Calculated properties

The (001) surface plane of rutile (TiO2) (4.5 Å thick film) was studied in PBE, where its electron affinity χ equals 4.0 eV. Experimentally, TiO2 (rutile, P42/mnm) has an electron affinity of 4 eV (single crystal, vacuum-reduced n-type, derived using Au work function 4.9 eV, Au Schottky barrier height). Within MACE-MPA-0 (machine-learned potential), trigonal VNbN2(11-20) surface in P3m1 (6.1 Å thick film) is found to have a surface energy per unit area of 1.3 J/m². monoclinic Al5Ga(100) surface in C2/m (6.0 Å thick film) was studied in PBE+rVV10L, where its electron work function equals 4.5 eV. Within LAK, zincblende HgTe(110) surface (14.1 Å thick film) (remark: doubtful: it includes the strain energy of another functional's geometry) is found to have a surface energy per unit area of 0.2 J/m². Within PBE+D4, trigonal ordered Cd0.5Zn0.5Te(11-20) surface in P3m1 (6.6 Å thick film) is found to have an electron affinity χ of 3.5 eV. Within RPBE, a neutral Ti vacancy defect (Vac(Ti)) (site 2 of 3) in trigonal Al2Mo3Ti3C4 in P3m1 (48 atoms/cell) is found to have an electronic density of states near the Fermi level (within about 0.4 eV) of 0.407 states/eV per atom. Within r²SCAN, Bi incorporated on the Se sublattice (Bi(Se)) (next to 1 Cd and 3 Hg) in orthorhombic ordered Cd0.5Hg0.5Se in Pmn21 (x_Bi = 6.25%) is found to have a lattice parameter along the a axis of 4.355 Å, a b lattice parameter of 8.732 Å, a lattice parameter c of 6.255 Å, an average distance from the dopant site to its 4 nearest neighbors of 2.811 Å and a ΔV/V (per-atom volumes) of 1.516 %. orthorhombic ordered PtSi0.5Ge0.5(010) surface in Pmc21 (6.1 Å thick film) was studied in PET-OMat-S (machine-learned potential), where its surface energy per unit area equals 1.4 J/m². trigonal ordered In0.5Ga0.5Sb(11-20) surface in P3m1 (8.9 Å thick film) was studied in PET-OMat-S (machine-learned potential), where its surface energy per unit area equals 0.3 J/m². hexagonal GaRhTh in P-62m was studied in r²SCAN, where its electronic density of states near the Fermi level (within about 0.2 eV) equals 0.599 states/eV per atom. monoclinic MoWN(110) surface in P2/m (4.9 Å thick film) was studied in r²SCAN, where its electron work function equals 4.6 eV. Within HSE03, trigonal AlGa2P2Sb(11-20) surface in P3m1 (6.1 Å thick film) is found to have an E_vac − E_VBM of 5.4 eV. Within PBEsol, Li6CdTl5 in P3m1 is found to have a lattice parameter along the a axis of 4.795 Å and a lattice parameter c of 12.15 Å. Within WC, C16 FeZr2 is found to have an electronic density of states near the Fermi level (within about 0.2 eV) of 0.998 states/eV per atom. Within PBEsol, a (001) film of In (about 11 Å thick, with Cu for the outermost In) is found to have an electron work function of 4.1 eV. Cd4Zn3HgSe8 in Cm was studied in r²SCAN (remark: doubtful: it includes the strain energy of another functional's geometry), where its E_f equals -0.7 eV/atom. Within MS2, cubic ordered Hf0.75Zr0.25N in Pm-3m is found to have an average volume per atom of 12 Å3/atom. A neutral Ag vacancy defect (Vac(Ag)) (site 2 of 3) in rhombohedral Ag7CuO4 in R-3m (24-atom simulation cell, with respect to the elemental phases) was studied in PBE, where its formation enthalpy equals 0.7 eV. Within PBEsol, anosovite-type Ta3N5 is found to have an average volume per atom of 13 Å3/atom. When Ta3N5 (Cmcm) is measured, the volume is 12.82 Å³/atom (diffraction). tetragonal Y2AsPO8 in I-4m2 was studied in LDA, where its largest normal-mode wavenumber at the simulation cell's Brillouin-zone center equals 1038 1/cm and its mixing enthalpy with respect to I41/amd YAsO4 and I41/amd YPO4 equals 6.776 meV atom⁻¹. Within WC, L21 AlFeCo2(110) surface (6.0 Å thick film) is found to have an electronic density of states near the Fermi level (within about 0.2 eV) of 0.808 states/eV per atom, a spin polarization ratio near the Fermi energy of -45.66 % and a max. atomic spin moment m_s of 2.763 μ_B. Within PBEsol, trigonal Ga2InAsSb2(11-20) surface in P3m1 (6.5 Å thick film) is found to have an average nearest-neighbor distance of 2.579 Å, a vertical distance between the film's topmost and bottommost nuclei of 4.870 Å and a shortest interatomic contact of 2.432 Å. The (11-20) surface of LiCuSn2 in P-3m1 (4.2 Å film) was studied in MACE-MPA-0 (machine-learned potential), where its surface energy per unit area equals 0.6 J/m². A freestanding sheet of monoclinic ordered HfS1.5Se0.5 in Cm (1-layer-thick film) was studied in MACE-MPA-0+D3(BJ) (machine-learned potential), where its E_f equals -1.5 eV/atom. rhombohedral AlBiO3(11-20) surface in R3c (5.4 Å thick film) was studied in PBEsol, where its E_vac − E_VBM equals 4.4 eV. monoclinic PbSnBa4O8 in P2/m was studied in PBE, where its polycrystalline longitudinal sound velocity equals 4.372 km/s, its aggregate shear-wave velocity V_S equals 2.221 km/s and its Debye temperature from elastic constants equals 283.5 K. monoclinic ordered Ta0.5Nb0.5C(010) surface in C2/m (4.7 Å thick film) was studied in PBEsol, where its average nearest-neighbor distance equals 2.161 Å, its vertical distance between the film's topmost and bottommost nuclei equals 3.200 Å and its shortest interatomic contact equals 2.098 Å. Within LDA, tetragonal SnMgS2(110) surface in P4/mmm (8.4 Å thick film) (remark: doubtful) is found to have an electronic density of states near the Fermi level (within about 0.2 eV) of 0.049 states/eV per atom. orthorhombic PdGe(010) surface (5.4 Å thick film) was studied in PBE, where its electronic density of states near the Fermi level (within about 0.4 eV) equals 0.445 states/eV per atom. A neutral P vacancy defect (Vac(P)) (site 1 of 3) in monoclinic AlGa5P3As3 in Pm (24 atoms/cell) was studied in RPBE+D3 (remark: doubtful: the moment doesn't fit the electron count, so bands are partly filled on this k-mesh), where its computed energy separation between the highest filled and lowest empty states equals 0.000 eV. cubic Ag3SbO4 in P-43n was studied in PBEsol+D3(BJ) (remark: doubtful: it includes the strain energy of another functional's geometry), where its E_f equals -0.5 eV/atom. Within PBEsol, the (11-20) surface of MnFe2Co in P3m1 (3.7 Å film) (remark: doubtful: the cells may differ in a second way, such as a distortion that only some of them made, so their differences needn't come from the stated change) is found to have a surface energy per unit area of 3.7 J/m².